According to r2SCAN+D4, monoclinic Bi1 S2 Sb3 Te4 (Pm) (remark: doubtful: it includes the strain energy of another functional's geometry) has an E_mix (ref. Bi2Te2S and Sb2Te2S, both R-3m) of 2.163 meV/atom.

At the Stillinger-Weber (force field) level, monoclinic Cd3 Hg3 Se2 Te4 (Cm) (uniaxial [010] strain of -1.2%) shows an atomic volume of 32 Å3/atom.

According to DFT (LDA), MnSn2 (I4/mcm) has an atomic volume of 18 Å3/atom. In the lab, it shows a volume of 19.94 Å³/atom (157 K, diffraction).

According to DFT (LDA), tetragonal As1 Ca2 Na1 Rb1 Sb1 (P4mm) has a hole effective mass (harmonic mean over directions) of 0.743 m0.